DFT results

Compound  Symmetry  System  Theory  Volume [Å3/atom]  expt.
1T-PtS2  #164  -  rVV10  19.1  volume 18.26 Å³/atom (diffraction)
tetragonal Ba2Cd4InSi3  #115  -  HISS  25.1  -
monoclinic Zr5Fe  #12  -  EAM (force field)  20.5  -
TaW3Cu2  Cmmm  -1.5% uniaxial strain along [010]  r²SCAN  14.8  -